Computed values

Compound  measured  Functional  Calculated E$_{g}$ [eV]
PbSb2O6-type MnO$_{6}$Sb$_{2}$  MnO6Sb2 (P321): band gap 1.78 eV (nanostructure, photoacoustic spectroscopy)  r²SCAN  1.24